Computed values

Q: What does r2SCAN give for IrCu3(01-18) [No. 166]?
A: The surface energy is 1.72 J/m².

Task: estimate the r2SCAN result for Ga2Ge2O7 [P21/c].
Answer: net magnetic moment μ 0.00 μB/atom

Task: estimate the r2SCAN result for the (100) surface of La4In [I4/m].
Answer: surface energy 0.82 J/m²

Q: What does r2SCAN+rVV10 give for Th3Sn2N2 [C2/m]?
A: The bulk elastic modulus is 90 GPa.

Q: What does r2SCAN give for AgZn2GaS4(100) [No. 31]?
A: The surface energy is 0.46 J/m².

Q: What does the Wannier-Mott model (on r2SCAN's masses and permittivity) give for AgAlGeSe4 [I-4] (remark: by the Wannier-Mott model)?
A: The theoretical exciton binding energy E_b accounted for in the optical band gap is 0.04 eV.

Q: What does vdW-DF-cx give for hexagonal GeSb4Te7?
A: The V/N is 30.8 Å³/atom.

Task: estimate the r2SCAN result for Sr3Ga2O6 [No. 139].
Answer: shear modulus 61.3 GPa and elastic modulus 158 GPa

Q: What does r2SCAN give for Zr2Co2Zn [No. 71]?
A: The net magnetic moment μ is 0.00 μB/atom.

Q: What does AFQMC on cohesion (against r2SCAN) give for Be2SeS [P-4m2]?
A: The change in cohesive energy on going from DFT to auxiliary-field QMC is -0.02 eV per atom.

Task: estimate the r2SCAN+U result for NbV2O7 [Pa-3].
Answer: bulk elastic modulus 85 GPa

Task: estimate the r2SCAN result for spinel MgRh2O4.
Answer: shear modulus 58 GPa and elastic modulus 157 GPa

Task: estimate the AFQMC on cohesion (against r2SCAN) result for B3 BeSe.
Answer: change in cohesive energy on going from DFT to auxiliary-field QMC 0.00 eV per atom

Task: estimate the r2SCAN result for TiTa5C6 [No. 12].
Answer: shear modulus 230 GPa and elastic modulus 560 GPa
Experimentally, TiTa5C6 (alloy, Fm-3m) has a Young's modulus of 544 GPa.

Task: estimate the r2SCAN result for Nb2Pt3 [No. 139].
Answer: V/N 16.0 Å³/atom

Q: What does r2SCAN give for YMn2O5 [No. 55]?
A: The volumetric elastic modulus is 180 GPa, the shear modulus is 92.2 GPa and the elastic modulus is 236 GPa.

Q: What does r2SCAN give for YPtAs [No. 194]?
A: The enthalpy of formation is -1.39 eV per atom.

Q: What does HSE06 give for Magnéli phase V3O5 [No. 13]?
A: The largest site-resolved magnetic moment is 1.53 Bohr magnetons, the volume magnetization μ_0M is 0.43 T and the E(lowest non-FM order) − E(FM) is -3 meV per magnetic atom.
In the lab, it shows an ordered moment of 1.05 μB (for V, 1.5 K, neutron powder diffraction).

Task: estimate the HSE06 result for anti-K2NiF4-type Ca4Bi2O.
Answer: theoretical band-gap energy 1.45 eV

Task: estimate the r2SCAN result for ZrGe2O6(10-12) [No. 162].
Answer: surface energy 1.38 J/m²

Task: estimate the HSE06 result for phase II Na2SO4.
Answer: theoretical band-gap energy 7.19 eV

Q: What does DD-r2SCANH with spin-orbit coupling give for CdGeN2 [No. 33]?
A: The bandgap difference (lowest direct − fundamental, DD-r2SCANH) is 0.00 eV.

Q: What does r2SCAN+rVV10 give for stannite-type Cu2HgSiTe4?
A: The net magnetic moment μ is 0.00 μB/atom.

Task: estimate the r2SCAN result for Ba3Bi2O6(101) [No. 139].
Answer: surface energy 0.26 J/m²

Task: estimate the r2SCAN result for AlOF [No. 62].
Answer: bulk elastic modulus 104 GPa

Q: What does r2SCAN give for ThHg2Sn(110) [No. 225]?
A: The surface energy is 0.54 J/m².

Q: What does r2SCAN give for LaThCo4 [R3m]?
A: The bulk elastic modulus is 93 GPa.

Task: estimate the r2SCAN result for Mg4CdO5 [No. 12].
Answer: net magnetic moment μ 0.00 μB/atom

Q: What does r2SCAN+rVV10 give for Cd5Te4Se [P3m1]?
A: The mass per unit volume is 5.74 g/cm³, the E_hull (compound itself excluded from the hull) is 14 meV/atom and the energy of cohesion is 2.48 eV per atom.

Task: estimate the r2SCAN result for CaO2(001) [No. 139].
Answer: surface energy 0.21 J/m²

Q: What does r2SCAN give for MgMoN2 [No. 166]?
A: The enthalpy of formation is -0.80 eV per atom.

Task: estimate the r2SCAN result for B2 RhZn.
Answer: bulk elastic modulus 196 GPa